DFT results

crystal	symmetry	case	functional	remark	result	experiment
Cs4AuHCl2	#10	+1% [010] uniaxial strain	r²SCAN	-	volume 42.6 Å³/atom	-
AgAlSTe	#9	-	GGA-PBEsol	-	theoretical band gap 1.29 eV	-
CdSiBr6	#148	-	GGA-PBEsol	-	volume 26.3 Å³/atom	-
Ti3AuN	#221	-	MS1	-	formation energy -1.14 eV/atom	-
Ru4Zn2GaGe	#123	-	r²SCAN	-	resistivity from phonons at 300 K (in the basal plane) 14.66 μΩ cm; resistivity from phonons at 300 K (along c) 15.14 μΩ cm; electron-phonon coupling constant λ 0.535; electrons' mean free path at 300 K 4.054 nm	-
NbCu2	#71	in the unit cell of NbPd2	GGA-PBEsol	-	lowest optical phonon at the zone centre (negative if imaginary) 116.1 cm⁻¹; electron-phonon coupling constant λ 0.766; electrons' mean free path at 300 K 3.249 nm	-
KRbNa2S2	#99	-	HSE	-	volume 27.1 Å³/atom	-
Ag3TiF7	Cm	on the lattice of Ag3HfF7	HSE	-	theoretical band gap 4.10 eV	-
Ti3Fe2Ga3	#189	-	r²SCAN+rVV10	-	formation energy -0.32 eV/atom	-
CaY2SnO6	#146	biaxial ε_∥ = +3%, (10-10) plane	evGW0@r²SCAN	-	theoretical band gap 5.55 eV	-
PbGe3Si	#44	-	GGA-PBEsol	-	elastic Debye temperature 253.3 K	-
beta-NiMn	-	+4.5% [001] uniaxial strain	MEAM (force field)	-	volume 11.5 Å³/atom	unstrained NiMn (Pm-3m): volume = 13.23 Å³/atom (diffraction)
Ta2ZnAl	#139	-	SevenNet-l3i5 (machine-learned potential)	-	formation energy -0.17 eV/atom	-
Fe8Co2SnSi	#139	-	r²SCAN	-	lowest optical phonon at the zone centre (negative if imaginary) 107.2 cm⁻¹	-
AgAu	#129	-	WC	-	density of states within about 0.2 eV of the Fermi level 0.294 states/eV per atom	-
CuBiOTe	#129	-1.5% [100] uniaxial strain	HSE	doubtful	theoretical band gap 0.45 eV	unstrained CuBiOTe (P4/nmm): band gap = 0.4 eV (approximate value)
LiFeO6Cl	#149	-	r²SCAN	-	volume 9.6 Å³/atom	-
Ti4AuInN2	#187	-	r²SCAN	-	volume 13.8 Å³/atom	-
Ta2TiCo9	#164	-	PBEsol+SOC	-	density of states within about 0.4 eV of the Fermi level 1.232 states/eV per atom	-
rock-salt HfN	Fm-3m	-	TM	-	theoretical band gap 0.00 eV	band gap = 0 eV (a metal, no gap)
BaVN2	P4/nmm	-	GGA-PBEsol	-	formation energy -1.05 eV/atom	-
Ca2GeSiN4	#82	-	HSE	-	lattice constant a 5.314 Å; lattice constant c 7.112 Å; density 3.918 g/cm³; mean distance to the nearest neighbour 1.933 Å	-
InGa3Sb2As2	#25	-	r²SCAN	-	density 5.484 g/cm³; mean distance to the nearest neighbour 2.550 Å; lattice constant a 4.233 Å; lattice constant b 8.518 Å; lattice constant c 6.023 Å; mean distance from As to its 4 nearest neighbours 2.545 Å	-
RbCu3SSe	#156	-	GGA-PBEsol	-	mean electron effective mass 0.43 m_e	-
BaRhO6I	#149	+6.75% [11-20]/[0001] shear strain	SCAN+rVV10	-	energy relative to the unstrained cell 7.574 meV/atom; shear stress 2.220 GPa	-
MgNi2Al	#123	-	AM05	-	formation energy -0.42 eV/atom	-
In2Ga3NAs4	#160	biaxial ε_∥ = +3%, (0001) plane	r²SCAN	-	lattice constant a 4.095 Å; lattice constant c 48.15 Å; density 5.362 g/cm³; mean distance to the nearest neighbour 2.363 Å; shortest distance from In to its first shell of neighbours 2.423 Å; longest distance from In to its first shell of neighbours 2.651 Å	-
AgScSe2	R-3m	-	MACE-MPA-0 (machine-learned potential)	-	lowest optical phonon at the zone centre (negative if imaginary) 35.50 cm⁻¹	-
Ti2AlN	#166	-	GGA-PBEsol	-	resistivity times mean free path, ρλ (in the basal plane) 16.43 10⁻¹⁶ Ω m²; resistivity times mean free path, ρλ (along c) 14.25 10⁻¹⁶ Ω m²; energy relative to the P63/mmc structure 63.18 meV/atom	-
KSrSb	P4/nmm	-	rVV10	-	volume 43.5 Å³/atom	-
LaAuCdSb2	#156	-	rVV10	-	formation energy -0.57 eV/atom	-
KRb3Br2Cl2F4	#38	-	SevenNet-l3i5 (machine-learned potential)	-	volume 27.5 Å³/atom	-